First-principles data

Within rev-vdW-DF2, tantalum niobium nitride (Ta₃NbN₄) (P6̄m2, #187) is found to have an average volume per atom of 10.9 Å^3/atom. Within r²SCAN, LaPO4 (I41/a) is found to have an average volume per atom of 12.4 Å^3/atom. In experiments on LaPO4 (P21/c), the volume is 12.74 Å³/atom (diffraction). Nb2Mo4IrGa (Pm) was studied in r²SCAN, where its average volume per atom equals 15.8 Å^3/atom. Within PET-OMat-S (machine-learned potential), Cd3HgZn2Te3Se3 (Cm) is found to have an average volume per atom of 30.9 Å^3/atom. Within DFT-LDA, ZrGeO4 (I41/a) (at 5 GPa) is found to have an average volume per atom of 9.9 Å^3/atom. In the lab, ZrGeO4 (I41/a) at ambient pressure shows a volume of 10.41 Å³/atom (diffraction). GeSe₄Sn (C2/m, #12) was studied in BEEF-vdW, where its average volume per atom equals 27.7 Å^3/atom. Within r²SCAN, ruarsite (RuAsS) (P21/c) is found to have an average volume per atom of 16.2 Å^3/atom. Sr2TlInBr5Cl (P1) was studied in r²SCAN+SOC, where its average volume per atom equals 38.2 Å^3/atom. Within GGA-PBEsol, Pt5Tl (Cmmm) is found to have an average volume per atom of 16.0 Å^3/atom. Pt2AlGaGe2 (P-4m2) was studied in PET-MAD-S 1.6 (machine-learned potential), where its average volume per atom equals 17.4 Å^3/atom. Within r²SCAN, AcCsSeTe (R3m, #160) ([112̄0] axis strained uniaxially by +0.5%) is found to have an average volume per atom of 42.9 Å^3/atom. Within r²SCAN+rVV10, cobalt chromium tin oxide (CoCr₂SnO₆) (R3, #146) is found to have an average volume per atom of 10.3 Å^3/atom. Mg2CdZn3O6 (P3m1) was studied in MACE-MPA-0 (machine-learned potential), where its average volume per atom equals 10.5 Å^3/atom. Within r²SCAN, lithium beryllium phosphide (LiBeP) (P6̄m2, #187) is found to have an average volume per atom of 14.8 Å^3/atom. In the lab, LiBeP (P4/nmm) shows a volume of 13.15 Å³/atom (diffraction). scandium yttrium aluminum nitride (ScY₂AlN₄) (I4̄, #82) was studied in MACE-MPA-0 (machine-learned potential), where its average volume per atom equals 15.3 Å^3/atom. Within HSE, the Sc-Co-Ga compound Sc₂Co₃Ga (R3̄m, #166) ([11̄00] axis strained uniaxially by -0.5%) is found to have an average volume per atom of 13.8 Å^3/atom. BrI₅P₃Rh₃ (P31m, #157) was studied in r²SCAN+D3(BJ)-ATM+SOC, where its average volume per atom equals 25.4 Å^3/atom. tellurium disulfide (C2, #5) ((100) biaxial strain, ε = +1.2%) was studied in rev-vdW-DF2 (remark: doubtful: it relaxed to a cell whose proportions differ from the given one's by over 8%), where its average volume per atom equals 25.6 Å^3/atom. Within DFT-LDA, Br₂F₄Rb₂Te (I4/mmm, #139) is found to have an average volume per atom of 25.6 Å^3/atom. Within HSE, Ge2Sn3 (R3m) (+1.5% biaxial strain in the (0001) plane) is found to have an average volume per atom of 30.7 Å^3/atom. Within PET-OMAD-S (machine-learned potential), rubidium potassium beryllium phosphide (Rb₂K₂BeP₂) (R3̄m, #166) is found to have an average volume per atom of 33.3 Å^3/atom. InGa3Sb4 (R3m) was studied in r²SCAN, where its average volume per atom equals 30.4 Å^3/atom. Within OFR2, strontium gold zinc silicide (SrAuZnSi₂) (F222, #22) is found to have an average volume per atom of 18.9 Å^3/atom. tin fluoride (SnF₃) (C2/m, #12) was studied in HSE06+D3, where its average volume per atom equals 12.9 Å^3/atom.